Calculations on ordered Hg0.5Zn0.5S0.5Te0.5 (Pmm2) (ε_biax = -0.8% in the (001) plane) with PET-OMat-S+D3(BJ) (machine-learned potential) yield an average volume per atom of 26.7 Å³ per atom. Calculations on GeSi5N8 (I-4) (+4.5% biaxial strain in the (100) plane) with DFT-r2SCAN (remark: doubtful) yield a mh* (harmonic average over directions) of 1.395 mₑ. Calculations on GeO3Sn (Amm2) (pressure: 5 GPa) with HSEsol yield a calculated energy gap of 2.69 eV. Calculations on Al2AsGaP2 (P3m1) (ε_biax = +3% in the (10-10) plane) with PBE0@PBE yield a calculated direct band gap of 2.486 eV. Calculations on trilithium bismuthide (P63/mmc) (uniaxial strain ∥ [11-20]: +2.4%, transverse dimensions constant) with DFT-PBEsol yield a calculated direct band gap of 0.796 eV. Calculations on C2Ge2HfSi3 (P3m1) with PET-MAD-S 1.6 (machine-learned potential) yield an incompressibility of 139 GPa. With DFT (LDA), we obtain for Hf2Li2O5 (P4/mmm) an average volume per atom of 12.8 Å³ per atom. Calculations on dinickel germanide (P63/mmc) (ε_biax = -1% in the (0001) plane) with WC yield an average volume per atom of 11.4 Å³ per atom. With MACE-MPA-0 (machine-learned potential), we obtain for barium ferroniobate (Fm-3m) (remark: without LO-TO splitting) an ω_max(Γ) of 728 cm-1. Calculations on ordered LiTa0.5Nb0.5O3 (R-3) with DFT-PBEsol yield an electron effective mass m* of 0.60 mₑ. With PBE+U, we obtain for F8PbV2 (I4/mmm) an average volume per atom of 13.7 Å³ per atom. With MACE-MPA-0 (machine-learned potential), we obtain for FeB-type HfSi (Pnma) (+2% uniaxial strain along [100], other dimensions held) an E_strain of 5.269 meV/atom and a uniaxial stress σ (positive in tension) of 4.804 GPa. With PET-OMat-S (machine-learned potential), we obtain for CoCu2Ni2 (R3m) (remark: without LO-TO splitting) an ω_max(Γ) of 282 cm-1. With DFT-PBE, we obtain for MoCo3 (P-6m2) (on the lattice of MoRu3) a magnetic moment per atom of 1.20 μ_B/atom. Calculations on Ga2GeO7Si (Cm) with DFT-PBE yield a calculated energy gap of 2.51 eV. With GLLB-SC, we obtain for Ge2Si (I-4m2) (ε_biax = -1% in the (110) plane) an electron effective mass m* of 0.27 mₑ. With SevenNet-l3i5+D3(BJ) (machine-learned potential), we obtain for Hf2Sn2Se3S5 (Cm) (+4.5% shear strain between [010] and [100]) an E_strain of 4.679 meV/atom and a stress in shear of 1.422 GPa. Calculations on B2 nickel monoaluminide (ε_biax = -0.8% in the (111) plane) with EAM (force field) yield an average volume per atom of 11.2 Å³ per atom. When unstrained NiAl (Pm-3m) is measured, the volume is 11.96 Å³/atom (diffraction). Calculations on As2NaSn2 (R-3m) with LAK (remark: doubtful: it includes the strain energy of another functional's geometry) yield a ΔEf of -0.22 eV/atom. Calculations on Al6As6GaSb (Cm) with GFN1-xTB (tight binding) (remark: without LO-TO splitting) yield an ω_max(Γ) of 372 cm-1. Calculations on GeSiTaTi (Cm) with DFT-r2SCAN yield a calculated energy gap of 0.00 eV. Calculations on ZrPtSi4 (Amm2) with DFT-r2SCAN yield a density of states N(E) averaged over approximately EF ± 0.2 eV of 0.431 states/eV per atom. With DFT-PBEsol, we obtain for CuSSeZn (P3m1) a calculated energy gap of 0.00 eV. With Stillinger-Weber (force field), we obtain for ordered Zn0.5Hg0.5S0.5Te0.25Se0.25 (Pm) a shear modulus (VRH average) of 27.03 GPa and a polycrystalline Young's modulus (Hill) of 71.75 GPa. Calculations on Ca2O6RuTi (P4/mmm) with DFT-r2SCAN yield a magnetic moment per atom of 0.20 μ_B/atom. With PET-OMat-S (machine-learned potential), we obtain for As2Ga3Sb (C2221) an average volume per atom of 25.8 Å³ per atom. Calculations on HfPtS4 (P2/m) (ε_biax = +1.2% in the (100) plane) with rev-vdW-DF2 yield a unit cell dimension a of 5.676 angstrom, a lattice parameter b of 3.651 angstrom, a unit cell dimension c of 5.981 angstrom, a crystal density of 6.727 g cm⁻³, a mean nearest-neighbour (NN) spacing of 2.458 angstrom and a minimum first-shell coordination distance d_min of Pt of 2.433 angstrom. With DFT-PBE, we obtain for ordered In0.25Ga0.25Al0.5As0.5Sb0.5 (Pm) a crystal density of 4.644 g cm⁻³, a mean nearest-neighbour (NN) spacing of 2.570 angstrom, a unit cell dimension a of 7.446 angstrom, a lattice parameter b of 8.621 angstrom, a unit cell dimension c of 7.453 angstrom and a β (conventional cell) of 109.2 deg. With MACE-MPA-0 (machine-learned potential), we obtain for BNi6Sn2 (P-62m) (remark: without LO-TO splitting) an ω_max(Γ) of 494 cm-1. Calculations on ordered Sc0.5In0.5N (P4/mmm) (uniaxial strain ∥ [001]: +1%) with PET-MAD-S 1.6 (machine-learned potential) (remark: without LO-TO splitting) yield an ω_max(Γ) of 500 cm-1. With WC, we obtain for CoPtW2 (Pmm2) (pressure: 8 GPa) a density of states N(E) averaged over approximately EF ± 0.2 eV of 0.551 states/eV per atom and a Fermi-surface average of vF of 4.621 10⁵ m/s. Calculations on O6PbSiSn (P2) with DFT-PBE yield an electron effective mass m* of 0.52 mₑ.